First-principles data

ordered Bi$_{2}$Se$_{0.5}$S$_{2.5}$ (No. 6) by r2SCAN+D4 → electron effective mass m* 0.22 m0
GeSb2Se2Te2 (R-3m), (10-11) surface, 3.5 Å film by SevenNet-l3i5 (machine-learned potential) → surface formation energy 0.23 J m⁻²
GeC$_{3}$ (No. 115) by HSE06@PBE → calculated largest eigenvalue gap in the neighborhood of the Fermi level 2.336 eV, calculated E$_{gap}$ (HOMO-LUMO) 2.336 eV
RuNiSi$_{4}$ (No. 123), (101) surface, t$_{film}$ = 9.5 Å by DFT-PBEsol → surface formation energy 1.39 J m⁻²
ilmenite CdTiO$_{3}$ (No. 148), (10$\bar{1}$1) surface, t$_{film}$ = 4.3 Å by DFT (r2SCAN) → average nearest-neighbour interatomic distance 1.885 Å, film thickness t from the outermost nuclear positions 3.471 Å, shortest interatomic distance 1.774 Å
ordered Hf$_{0.25}$Zr$_{0.75}$Se$_{1.75}$S$_{0.25}$ (No. 5) by GFN1-xTB (tight binding) → incompressibility 40 GPa
Te$_{5}$Se (No. 5), (100) surface, t$_{film}$ = 11.7 Å by HSE06@PBE → IP 5.42 eV
Bi2SnGeO7 (Imma) by rSCAN → direction-averaged hole mass m$_{h}$ (harmonic mean) 1.818 m0
ordered Ga$_{0.75}$Al$_{0.25}$As (No. 156) by GLLB-SC → calculated VBM–CBM gap 0.85 eV; vs measured: Ga0.75Al0.25As (alloy, F-43m): band gap 1.81 eV (film, 300 K, direct, reflectivity)
Cs3OCl (Pnma), (010) surface, 6.7 Å film by DFT-PBE → E$_{vac}$ − E$_{CBM}$ 1.18 eV
NaIn$_{2}$ (No. 191), (10$\bar{1}$1) surface, t$_{film}$ = 5.5 Å by DFT (r2SCAN) (remark: doubtful: it includes the strain energy of another functional's geometry) → surface formation energy 0.39 J m⁻²
chalcopyrite ZnGeAs$_{2}$ (No. 122), (110) surface, t$_{film}$ = 10.2 Å by DFT-PBE → average nearest-neighbour interatomic distance 2.449 Å, film thickness t from the outermost nuclear positions 8.940 Å, shortest interatomic distance 2.369 Å
demicheleite-(Cl) (BiSCl), neutral vacancy on the bismuth sublattice, supercell of 24 atoms by PBE+D3 → total spin magnetic moment of the cell 1 Bohr magnetons, max. atomic spin moment m$_{s}$ 0.071 Bohr magnetons
Na$_{6}$PbO$_{5}$ (No. 107), (100) surface, t$_{film}$ = 11.7 Å by optB88-vdW → E$_{vac}$ − E$_{CBM}$ 3.68 eV
ordered In$_{0.5}$Ga$_{0.5}$N, (11$\bar{2}$0)-cut slab, around 8 Å in thickness, indices relative to the ordered structure's axes, outermost In exchanged for Y by DFT-PBE → calculated lowest direct band-gap energy E$_{dir}$ 1.258 eV
WGeSi, (010)-cut slab, ~8 Å slab cut parallel to {001} of the tetragonal parent structure, with Pd occupying the outermost Ge sites by DFT (LDA) → electronic DOS in a window of about ±0.2 eV centered on the Fermi energy 0.559 states/eV per atom
GaS, 2D sheet by DFT (LDA) → IP 6.35 eV
ordered ZnS$_{0.5}$Te$_{0.5}$ (No. 160), (11$\bar{2}$0) surface, t$_{film}$ = 8.1 Å by WC → E$_{vac}$ − E$_{CBM}$ 3.58 eV
YScNb$_{2}$O$_{8}$ (No. 3) by DFT (r2SCAN) → theoretical density 5.149 g/cc, average nearest-neighbour interatomic distance 1.954 Å, a-axis length 5.006 Å, lattice constant b 5.588 Å, unit-cell parameter c 5.172 Å, β angle of the conventional unit cell 93.74 °
VO$_{2}$, (100)-cut slab, thickness ≈ 9 Å by DFT (r2SCAN) → work function Φ 6.03 eV
ordered LuTa$_{0.5}$Nb$_{0.5}$O$_{4}$ (No. 3), oxygen-site nitrogen (site 2 of 4), 1/16 substitution by SevenNet-l3i5+D3(BJ) (machine-learned potential) → substitution energy E$_{sub}$ 4.97 eV
CdZn$_{2}$S$_{2}$Se (No. 44), (100) surface, t$_{film}$ = 4.0 Å by PBE+D4 → E$_{vac}$ − E$_{CBM}$ 3.52 eV
TiIn (No. 187) by PET-OMat-S (machine-learned potential) → formation energy per atom -0.03 eV/atom
BiSb$_{5}$Te$_{9}$ (No. 8), 2D sheet, 2 layers thick by PBE+D3(BJ) → IP 4.71 eV
monoclinic MoTe$_{2}$, 2D sheet, 2 layers thick by PBE+D3(BJ) → average nearest-neighbour interatomic distance 2.725 Å, geometric thickness (center to center of the outermost atoms) 10.73 Å, average spacing between neighboring layers 6.632 Å
inverse Heusler Mn$_{2}$CoSi, (110) surface, t$_{film}$ = 4.0 Å by DFT-PBE → calculated VBM–CBM gap 0.00 eV
PdSe (No. 194) by r2SCAN+rVV10 → electronic DOS in a window of about ±0.4 eV centered on the Fermi energy 0.531 states/eV per atom
Li4ClF3 (Pm-3m) by DFT (r2SCAN) (remark: doubtful: the cell and its end members may not have kept one structure) → energy relative to the composition-weighted average of LiF and LiCl in their Fm$\bar{3}$m forms 181.3 meV per atom
D0a TaNi$_{3}$, (100) surface, t$_{film}$ = 6.4 Å by DFT (LDA) → work function Φ 4.84 eV
rock-salt KF by PET-MAD-S 1.6+D3(BJ) (machine-learned potential) → volume per atom 18.5 Å3/atom; vs measured: volume 19.11 Å³/atom (diffraction)
LiTi$_{3}$S$_{6}$ (No. 164), neutral titanium on the lithium site, supercell of 40 atoms by optB88-vdW → electronic DOS in a window of about ±0.4 eV centered on the Fermi energy 0.471 states/eV per atom
ordered In$_{0.5}$Ga$_{0.5}$Bi (No. 115), (001) surface, t$_{film}$ = 14.3 Å by vdW-DF-cx → work function Φ 4.43 eV